{"compound": "monoclinic Cu2HgSnSTe3", "space_group": "Cm, monoclinic", "system": "under 1.5 GPa", "method": "DFT-PBEsol", "atomic volume [Å³/atom]": 26.4}
{"compound": "tetragonal BeGaAlSe4", "space_group": "I-4, tetragonal", "system": "biaxially strained by +1.6% in the (001) plane", "method": "B3LYP+SOC", "min. optical phonon freq. at Γ (imag. as negative) [cm^-1]": 97.82}
{"compound": "tetragonal Cu4S3O", "space_group": "I-42m, tetragonal", "method": "DFT-r2SCAN", "remark": "without LO-TO splitting", "highest optical phonon frequency at Γ [cm^-1]": 394}
{"compound": "scheelite-type CaMoO4", "system": "biaxially strained by -2% in the (001) plane", "method": "HSE06+BSE", "binding energy of the lowest zero-momentum exciton [eV]": 1.329, "first bright exciton energy E_X [eV]": 3.888, "BSE refractive index at 589 nm": 2.117, "experiment": "unstrained CaMoO4 (powellite, I41/a): refractive index = 1.97 (at 589 nm, single listed index)"}
{"compound": "Mg3Zn3GeO8", "space_group": "C2/m", "method": "DD-RSH-CAM", "theoretical bandgap [eV]": 6.03}
{"compound": "Li2Ni3Si", "space_group": "R-3m", "method": "DFT-PBEsol", "atomic volume [Å³/atom]": 12.0}
{"compound": "trigonal In2NAs", "space_group": "P3m1, trigonal", "system": "biaxially strained by +3% in the (10-10) plane", "method": "DFT-PBEsol", "room-temperature resistivity [μΩ cm]": 59.9}
{"compound": "tetragonal BaRaTe6", "space_group": "P-4, tetragonal", "method": "PET-MAD-S 1.6 (machine-learned potential)", "atomic volume [Å³/atom]": 37.4}
{"compound": "CdAs2", "space_group": "I4122", "system": "-2.25% uniaxial strain along [110]", "method": "PET-OMat-S (machine-learned potential)", "atomic volume [Å³/atom]": 26.3}
{"compound": "rhombohedral Pb3SnS4", "space_group": "R-3m, rhombohedral", "system": "biaxially strained by +1.2% in the (0001) plane", "method": "HISS", "atomic volume [Å³/atom]": 26.2}
{"compound": "orthorhombic TaNb2Si6", "space_group": "C222, orthorhombic", "method": "DFT (LDA)", "DOS near E_F (about ±0.2 eV) [states/eV per atom]": 0.372}
{"compound": "orthorhombic Sb2Se3", "space_group": "Pnma", "method": "HSE06+D3(BJ)", "atomic volume [Å³/atom]": 25.7, "experiment": "volume = 27.09 Å³/atom (diffraction)"}
{"compound": "monoclinic Ba2Cu2Cd2S5", "space_group": "C2/m, monoclinic", "system": "uniaxial strain ∥ [001]: +2%", "method": "DFT-r2SCAN", "remark": "without LO-TO splitting", "highest optical phonon frequency at Γ [cm^-1]": 295}
{"compound": "orthorhombic K2S", "space_group": "Pnma, orthorhombic", "method": "DFT-PBEsol", "theoretical E_g^dir [eV]": 2.356}
{"compound": "cubic CaAlAg4", "space_group": "F-43m, cubic", "method": "DFT-PBEsol", "atomic volume [Å³/atom]": 19.2}
{"compound": "triclinic Zn4Si3GeN8", "space_group": "P1, triclinic", "method": "DFT-PBEsol", "atomic volume [Å³/atom]": 10.5}
{"compound": "tetragonal AgAlSnTe4", "space_group": "I-4, tetragonal", "method": "DFT-PBEsol", "compression modulus [GPa]": 28}
{"compound": "rhombohedral In2Ga3SbAs4", "space_group": "R3m, rhombohedral", "method": "HSEsol", "theoretical bandgap [eV]": 0.00}
{"compound": "ZnIn2SnN4", "space_group": "I-4", "method": "PET-OMAD-S+D3(BJ) (machine-learned potential)", "formation energy [eV atom⁻¹]": -0.10}
{"compound": "rhombohedral KLi3AgNBr2", "space_group": "R3m, rhombohedral", "method": "DFT-r2SCAN", "remark": "doubtful: the cell and its end members may not have kept one structure", "KLi4NBr2–KAg4NBr2 mixing energy (R-3m endmembers as reference) [meV/atom]": -37.73}
{"compound": "cubic NaSrZnBi", "space_group": "F-43m, cubic", "system": "with the lattice vectors of NaSrHgBi", "method": "DFT (LDA)", "remark": "without LO-TO splitting", "highest optical phonon frequency at Γ [cm^-1]": 147}
{"compound": "monoclinic AlSiTe3", "space_group": "C2/m, monoclinic", "method": "GW (G₀W₀@HSE06)", "theoretical bandgap [eV]": 1.92}
{"compound": "cubic Co2Si", "space_group": "Fm-3m, cubic", "system": "biaxially strained by +2% in the (001) plane", "method": "OFR2", "magnetic moment [Bohr magnetons per atom]": 0.15}
{"compound": "trigonal Na3IF2", "space_group": "P-3m1, trigonal", "method": "PET-MAD-S 1.6 (machine-learned potential)", "remark": "without LO-TO splitting", "highest optical phonon frequency at Γ [cm^-1]": 277}
{"compound": "K2Te5", "space_group": "C2/m", "method": "DFT-r2SCAN", "min. optical phonon freq. at Γ (imag. as negative) [cm^-1]": 45.79}
{"compound": "cubic AuAgZnIn", "space_group": "F-43m, cubic", "method": "PET-OMAD-S (machine-learned potential)", "C11 [GPa]": 90.65, "C12 [GPa]": 99.08, "C44 [GPa]": 12.23}
{"compound": "monoclinic GaY2ScN4", "space_group": "Cm, monoclinic", "method": "DFT (LDA)", "theoretical E_g^dir [eV]": 1.176}
{"compound": "orthorhombic Fr4Au4Se3S", "space_group": "Imm2, orthorhombic", "method": "DFT-r2SCAN", "mass density [g/cc]": 7.106, "mean nearest-neighbour (NN) spacing [angstrom]": 2.824, "unit cell dimension a [angstrom]": 7.360, "unit cell dimension b [angstrom]": 14.11, "c-axis lattice parameter [angstrom]": 8.775, "mean bond length at the Se site for 2-fold coordination [angstrom]": 2.437}
{"compound": "tetragonal MgCd", "space_group": "P4/mmm, tetragonal", "method": "DFT-PBEsol", "ρ_0 × λ (∥ c) [10⁻¹⁶ Ω m²]": 7.902}
{"compound": "rhombohedral Cd4PbS3Te2", "space_group": "R3m, rhombohedral", "method": "HISS+SOC", "theoretical bandgap [eV]": 0.98}
{"compound": "Cr2IrAu5", "space_group": "I4/mmm", "method": "WC", "remark": "doubtful: it includes the strain energy of another functional's geometry", "CrIr3–CrAu3 mixing energy (Pm-3m endmembers as reference) [meV/atom]": 109.7}
{"compound": "rhombohedral GeSiC2", "space_group": "R3m, rhombohedral", "system": "uniaxial strain ∥ [0001]: +0.5%", "method": "DFT-HSE06", "theoretical E_g^dir [eV]": 2.934}